Ag2BaS2 [I4/mmm]; HSEsol; computed lowest direct bandgap: 1.96 eV; ρ: 6.34 g/cm3; energy above the lowest-energy combination of other phases: 25 meV/atom
RhSCl [P6_3mc]; r2SCAN+rVV10; net magnetization: 0.0 Bohr magnetons per atom
Gd2MgPd2 [P4/mbm]; r2SCAN meta-GGA; ρ: 8.07 g/cm3; energy above the lowest-energy combination of other phases: 4 meV/atom; energy of cohesion: 4.31 eV atom⁻¹; DOS at the Fermi level: 0.67 per eV per atom
VCoLiO4 [Imma]; r2SCAN+U; ρ: 4.27 g/cm3; energy above the lowest-energy combination of other phases: 0 meV/atom; vs measured: VCoLiO4 (spinel, Fd-3m): density 4.238 g/cm³ (X-ray density)
AlNaGe2O6 [R3]; r2SCAN meta-GGA; mean atomic volume: 10 A^3/atom
Si4BC4S [P-3m1]; HSE06 hybrid DFT; computed lowest direct bandgap: 3.26 eV
normal spinel TiMg2O4 [Fd-3m]; G0W0 with the Bethe-Salpeter equation (from r2SCAN); computed optical gap E_opt from G_0W_0 plus the Bethe-Salpeter equation: 5.51 eV; lowest direct excitonic transition energy from G₀W₀ and the Bethe–Salpeter equation: 5.51 eV; computed Eb of the optical-gap exciton: 1.88 eV
KAgSe [P4/nmm]; r2SCAN meta-GGA; ρ: 4.80 g/cm3; energy above the lowest-energy combination of other phases: 19 meV/atom; energy of cohesion: 2.89 eV atom⁻¹; vs measured: density 4.84 g/cm³ (PbFCl type, X-ray density, X-ray diffraction)
BiAgCs2F6 [Fm-3m]; r2SCAN+rVV10; ρ: 5.78 g/cm3; energy above the lowest-energy combination of other phases: 17 meV/atom; energy of cohesion: 3.78 eV atom⁻¹
SnIr3Np2 [P6_3/mmc]; r2SCAN meta-GGA; formation energy per atom: -0.7 eV atom⁻¹
CrFe5O8 [C2/m]; r2SCAN+U; formation energy per atom: -1.8 eV atom⁻¹
BaB2O4 [Pbca]; r2SCAN meta-GGA; formation energy per atom: -2.9 eV atom⁻¹
AgNaF2 [P6_3/mmc]; r2SCAN+U; formation energy per atom: -2.0 eV atom⁻¹
CrSrSb [P4/nmm]; r2SCAN+rVV10; mean atomic volume: 27 A^3/atom
CaRb2H4 [I4/mmm], gap: HSE06, wavelength: 589, thickness: 500; an independent-particle absorption spectrum (r2SCAN, shifted to HSE06's gap); Abbe number (νd): 20.6
maslovite (PtBiTe); r2SCAN meta-GGA; formation energy per atom: -0.4 eV atom⁻¹
MoMgSr2O6 [C2/m]; DFT (PBE); ρ: 5.14 g/cm3; energy above the lowest-energy combination of other phases: -11 meV/atom; energy of cohesion: 5.62 eV atom⁻¹
Mn3K2Te4 [C222]; r2SCAN meta-GGA; ρ: 4.31 g/cm3; energy above the lowest-energy combination of other phases: 6 meV/atom; energy of cohesion: 3.18 eV atom⁻¹
HTT CuLa2O4; HSE06 hybrid DFT; formation energy per atom: -2.7 eV atom⁻¹
EuCl2 [P-62m]; r2SCAN+rVV10; mean atomic volume: 24 A^3/atom
MoCrMnO6 [P4_2nm]; r2SCAN+U; formation energy per atom: -2.1 eV atom⁻¹
GeTeSe [I2_12_12_1]; r2SCAN meta-GGA; net magnetization: 0.0 Bohr magnetons per atom
Au3Rb3Sb2 [R-3m]; r2SCAN meta-GGA; mean atomic volume: 34 A^3/atom; vs measured: volume 32.49 Å³/atom (diffraction)
GaZnCsS3 [P222_1]; r2SCAN meta-GGA; net magnetization: 0.0 Bohr magnetons per atom
SnGeSe2 [R3m]; DFT (PBE); formation energy per atom: -0.3 eV atom⁻¹
MgRuSi [Pnma], (101) surface; r2SCAN meta-GGA; γ_surf: 1.4 J/m^2
Pt2PdTh [Cmcm]; r2SCAN meta-GGA; formation energy per atom: -1.1 eV atom⁻¹
V2NiO6 [P-31m]; DFT (PBE); max. atomic moment: 1.36 μB; saturation magnetization: 0.00 T; magnetic energy difference ΔE = E_other − EFM (lowest-energy other order): -57 meV per magnetic atom
NiF4 [C2/m]; r2SCAN meta-GGA; formation energy per atom: -1.5 eV atom⁻¹
Fe2MgO4 [Imma]; r2SCAN+U; formation energy per atom: -2.1 eV atom⁻¹; vs measured: Fe2MgO4 (alloy, Fd-3m): formation enthalpy -1441 kJ/mol, or -2.134 eV/atom (298.15 K, assessed experimental thermochemistry)
AuCsTeO5 [C2/m]; r2SCAN meta-GGA; net magnetization: 0.0 Bohr magnetons per atom
WTa2B2 [P4/mbm]; r2SCAN meta-GGA; net magnetization: 0.0 Bohr magnetons per atom